Within evGW@r²SCAN, Ge$_3$SbO$_4$F$_3$ (No. 1) (at the lattice parameters of Ge$_3$PO$_4$F$_3$) is found to have a calculated smallest direct gap of 5.270 eV. In experiments on unstrained Pt3Nb (P21/m), the volume is 15.35 Å³/atom (diffraction). Pt$_3$Nb (No. 11) (biaxially strained by -1.2% in the (010) plane) was studied in PET-OMat-S (machine-learned potential), where its volume equals 15.7 Å³/atom. CrBaS$_2$ (No. 129) (↑↓↑↓ spin order) was studied in AM05, where its net magnetic moment equals 0.00 μB/atom. Within HSE12s, Pd$_9$FeTi$_2$ (No. 123) (shear strain of +4.5% between the [001] and [100] directions) is found to have a net magnetic moment of 0.39 μB/atom. MnLa$_2$CdO$_6$ (No. 148) was studied in r2SCAN, where its net magnetic moment equals 0.30 μB/atom. Within PBEsol, TaIr2 (Fd-3m) is found to have a calculated band gap of 0.00 eV. Ti$_6$CuCo$_5$ (No. 65) was studied in PBEsol+DMFT, where its largest lasting moment of a d shell in the paramagnet equals 0.412 μB, its largest instantaneous moment of a d shell equals 1.636 μB and its mass enhancement of the quasiparticles equals 1.502. Ni$_9$Co$_2$Fe (No. 123) (under 8 GPa pressure) was studied in optPBE-vdW, where its net magnetic moment equals 0.94 μB/atom. Ca$_2$GeS$_4$ (No. 11) ([001] axis strained uniaxially by +2.4%) was studied in PBEsol, where its energy relative to the unstrained cell equals 2.459 meV/atom and its uniaxial stress, positive in tension equals 1.556 GPa. Within PBEsol, Mn2IrCo2PdGa2 (P-4m2) is found to have a density of states within about 0.2 eV of the Fermi level of 0.389 states/eV per atom, a spin polarisation near the Fermi level of 60.44 % and a largest spin moment on one atom of 3.124 μB. Within PBEsol, Fe$_7$Zr$_4$Ge$_6$ (No. 229) (remark: doubtful) is found to have a volume of 14.0 Å³/atom. CoMnV$_6$ (No. 65) (biaxially strained by -0.75% in the (010) plane) was studied in PET-OMat-S (machine-learned potential), where its volume equals 12.4 Å³/atom. Pd$_3$Fe (No. 123) was studied in HSE06, where its volume equals 14.5 Å³/atom. Within rigid-ion Morse (force field), BaCa2ZnSi2O8 (P-3m1) (remark: without LO-TO splitting) is found to have a highest zone-center phonon frequency of 977 cm-1. Within HSE06+D3(BJ), C$_6$H$_8$N$_2$O$_2$Te (No. 14) is found to have a calculated band gap of 2.63 eV. Within PBEsol, PtZnLu$_2$O$_6$ (No. 12) is found to have a volume of 11.6 Å³/atom.